Crystal & Space group & Case & Functional & Remark & Result & experimental value \\
\hline
alpha-cristobalite GeO2 & P41212 & +1.5% uniaxial strain along [100] & r2SCAN meta-GGA & - & lowest ω$_{opt}$(Γ) (< 0 if imaginary) 70.10 1/cm; mean electronic dielectric constant ε$_{∞}$ 2.757; directionally averaged long-wavelength refractive index 1.661 & unstrained GeO2 (P42/mnm): electronic permittivity = 4.1 (in the basal plane); unstrained GeO2 (amorphous): refractive index = 1.607 (at 589 nm) \\
YLuPAsO8 & I-4m2 & - & r2SCAN+D3(BJ) & - & theoretical E$_{g}$ (direct) 5.213 eV & - \\
AgFeSr$_{2}$O$_{6}$ & R-3, #148 & - & MS-PBEl & - & electronic density of states near the Fermi level (within about 0.2 eV) 0.312 states/eV per atom; spin polarization near the Fermi level -24.13 %; maximum local spin moment 2.612 Bohr magnetons & - \\
Li$_{6}$S$_{2}$Se & I4/mmm, #139 & under biaxial strain of +1.5% in the (001) plane & HSE06 hybrid DFT & - & theoretical E$_{g}$ (direct) 4.401 eV & - \\
Ag$_{4}$OSe & P4mm, #99 & - & r2SCAN+D3(BJ) & doubtful: it relaxed to a cell whose proportions differ from the given one's by over 8% & average volume per atom 20.3 Å³/atom & - \\
Ir (iridium) & - & - & vdW-DF-cx & - & theoretical electronic band gap 0.00 eV & band gap = 0 eV (a metal, no gap) \\
InMo$_{4}$B$_{2}$P & P-6m2, #187 & - & optB88-vdW & - & ΔE$_{f}$ -0.28 eV per atom & - \\
GaInS$_{2}$ & R3m, #160 & ε_[0001] = -1%, uniaxial & HSE06+D3(BJ) & - & lowest ω$_{opt}$(Γ) (< 0 if imaginary) 28.03 1/cm & - \\
In$_{4}$S$_{3}$SeTe$_{2}$ & R3m, #160 & fixed Sb$_{4}$S$_{3}$SeTe$_{2}$ cell & vdW-DF3-opt2 & - & electronic density of states near the Fermi level (within about 0.2 eV) 0.181 states/eV per atom & - \\
B$_{5}$P$_{2}$AsBi$_{2}$ & C2, #5 & - & DFT (PBEsol) & - & K$_{0}$ 125 GPa & - \\
Bi$_{2}$O$_{2}$Se (bismuth oxyselenide) & I4/mmm, #139 & ε_[001] = +0.5%, uniaxial & r2SCAN meta-GGA & - & lowest ω$_{opt}$(Γ) (< 0 if imaginary) 14.73 1/cm & - \\
CrY$_{2}$N & R-3m, #166 & under biaxial strain of -1.5% in the (0001) plane & HSE06 hybrid DFT & - & lowest ω$_{opt}$(Γ) (< 0 if imaginary) 66.70 1/cm & - \\